DFT results

Al2Ag2TeSe3 (space group #5), Se-on-Te antisite defect, in the growth that favours it most by r2SCAN+rVV10 with HSE06 band edges (remark: Its formation energy is below zero at every Fermi level, so either the crystal takes up this defect in bulk, or a competing phase that would limit it isn't listed) -> E_f(q = 0, E_F = E_VBM) -0.17 eV
FeTh2B10 (100) surface (space group #55), outermost layer half a plane of B, subsurface B and Fe by r²SCAN -> workfunction 4.8 eV
Al2GeSe (space group #122), interstitial H atom, in the growth that favours it most by r2SCAN with HSE06 band edges (remark: further charges may be stable) -> E_f(q = +1, E_F = E_VBM) 0.54 eV, E_f(q = -1, E_F = E_VBM) 2.52 eV
ordered Ga0.75Al0.25N (space group #6) by r²SCAN -> volume per atom 11 Å^3/atom
GaRhHf (11-20) surface (space group #189), outermost layer 2 Ga, subsurface 3 Rh by r²SCAN -> workfunction 4.4 eV
RuTe2 (ruthenium ditelluride) (space group #205), N on the Te site, in the growth that favours it most by r2SCAN with HSE06 band edges (remark: further charges may be stable) -> E_f(q = +3, E_F = E_VBM) 2.45 eV, E_f(q = +2, E_F = E_VBM) 2.89 eV
KAsF6 (potassium hexafluoroarsenate(V)) (space group #166), Nd on the K site by r2SCAN with HSE06 band edges -> number of unpaired electrons outside 4f shells in charge state +2 0.00, number of unpaired electrons outside 4f shells in charge state +1 1, number of unpaired electrons outside 4f shells in charge state 0 0.00
Co0.5Ni1.5GeO4 (space group #227), substitutionally disordered alloy by HSE -> calculated electronic band gap 3.5 eV
pyrite-type platinum diarsenide, neutral Pt vacancy, Pt-rich by r²SCAN -> ΔE_f without atomic relaxation 5.32 eV, change in total magnetic moment 0.0 μ_B
NbS4 (space group #15), As on the S site, site 8f at 0.25 0.44 0.56, in the growth that favours it most by r2SCAN+rVV10 with HSE06 band edges -> E_f(q = 0, E_F = E_VBM) 1.37 eV, E_f(q = -1, E_F = E_VBM) 2.10 eV
Al2MnCr2Mo (space group #99), manganese–molybdenum anti-site defect pair, charge: 0 by r²SCAN -> total energy change on exchanging the positions of two nearby atoms -0.51 eV
MoZnN2 (0001) surface (space group #186), outermost layer N, subsurface Mo by r²SCAN -> workfunction 6.8 eV
SmTiO3 (space group Pnma), (100) surface, ending in 2 O over Sm, from the bulk band edges by HSE (remark: 4f levels left out) -> ionization energy 3.8 eV
Bi6SeO12 (space group R-3), (11-20) surface, ending in Bi over O and BiO by r²SCAN -> isotropic surface stress f (tensile positive) 0.4 N/m
alpha-trimagnesium dibismuthide (01-11) surface, outermost layer Bi, subsurface Mg, from the bulk band edges by r2SCAN+rVV10 -> electron affinity 4.4 eV
Sn2GaNb5 (space group #140), dilute solid solution of aluminum by r²SCAN (remark: it replaces Ga; with a chemical potential of -0.94 eV for the replaced atom) -> E_sol relative to the pure solute element -0.81 eV
Ca5Si2N6 (space group C2/m), (001) surface, ending in half a plane of Ca over Si by r²SCAN (remark: The ionisation energy lies outside the usual range, so it may be wrong) -> vertical relaxation of surface calcium (negative towards the centre of the slab) -0.21 Å
Cu3Y3Sb4 (space group #220), O on the Sb site by r2SCAN with HSE06 band edges -> N_unpaired (q = +1) 0.00, N_unpaired (q = 0) 1
Ga2InTe3 (space group #12), Ga vacancy, site 4i at 0.24 0 0.29 by r2SCAN+rVV10 with HSE06 band edges (remark: further charges may be stable) -> full width at half maximum of the emission band at room temperature for hole capture at charge -2 0.34 eV
C14H18O12S2Zn (021) surface (space group #2), outermost layer H (out of C2HO3), subsurface H (out of 3 H), O, 3 H, 2 H (out of 3 H), C2O3 (out of C2HO3) and C2HO by r2SCAN+rVV10 -> calculated electronic band gap of the surface 2.68 eV
BaMg2Sb2 (space group I4/mmm), (101) surface, ending in Sb over Mg by r2SCAN+rVV10 -> vertical relaxation of surface antimony (negative towards the centre of the slab) 0.01 Å
CuGaTeSe (space group Cc), Si on Ga's site by r2SCAN+rVV10 with HSE06 band edges (remark: further charges may be stable) -> (+/−) thermodynamic transition level above the valence band edge 1.20 eV, (+/−) thermodynamic transition level below the conduction band edge 0.16 eV
B20 RuGe (space group P213), Ga on Ge's site by r2SCAN with HSE06 band edges -> (0/−) thermodynamic transition level above the valence band edge 0.01 eV, (0/−) thermodynamic transition level below the conduction band edge 0.60 eV
AlAg2BSe4 (110) surface (space group #82), outermost layer Se, subsurface AgB and, on the other side, outermost layer Se, subsurface AgAl by r²SCAN -> averaged surface energy E_surf 0.33 J/m^2, isotropic part of the mean tensile surface stress 0.8 N/m
rutile stannic oxide, N on the O site by r2SCAN with HSE06 band edges (remark: further charges may be stable) -> zero-phonon energy for hole capture at a centre of charge -1 2.57 eV, E_rel (h⁺ capture at q = -1) 0.89 eV, mean phonon energy of the q → q + 1 hole-capture transition with q = -1 54 meV, lower bound on the electron–phonon coupling strength (Huang–Rhys S) for hole capture at defect charge -1 16.6, classical hole capture barrier (q = -1) 0.79 eV, PL band maximum ħω_max for radiative capture of a VBM hole in charge state -1 1.67 eV
CsKZrS3 (space group C2/c), S vacancy, site 4e at 0 0.79 0.25, in the growth that favours it most by r2SCAN+rVV10 with HSE06 band edges (remark: further charges may be stable) -> E_f(q = +2, E_F = E_VBM) -2.65 eV, E_f(q = +1, E_F = E_VBM) -0.98 eV, E_f(q = 0, E_F = E_VBM) 1.37 eV
FeTi4S8 (space group C2/m), neutral S vacancy, site 4i at 0.46 0 0.67, S-rich by r²SCAN -> ΔE_f without atomic relaxation 3.51 eV, change in total magnetic moment -2.3 μ_B
L12 PtNi3 (space group #221), dilute solid solution of aluminum by r²SCAN (remark: it replaces Ni; with a chemical potential of -0.05 eV for the replaced atom) -> E_sol relative to the pure solute element -1.90 eV
CsMoO2(NO3)3 (space group C2), (10-1) surface, ending in 2 O over O (out of ON), ON, N (out of ON) and O, from the bulk band edges by HSE -> electron affinity 5.0 eV
YAgTeS (space group R-3m), (10-11) surface, ending in Te over Ag, from the bulk band edges by HSE -> ionization energy 5.8 eV
spinel manganese thiochromite by r²SCAN -> net magnetization 0.9 μ_B/atom; vs experiment: net moment 0.176 μB/atom (roughly, in a non-collinear structure of the Yafet–Kittel type, at 1.8 K, by SQUID magnetometry, on a single crystal)
Sr3GaN3 (space group P63/m), Ga on Sr's site by DD-RSH-CAM (remark: further charges may be stable) -> (+/0) thermodynamic transition level above the valence band edge 1.72 eV, (+/0) thermodynamic transition level below the conduction band edge 0.02 eV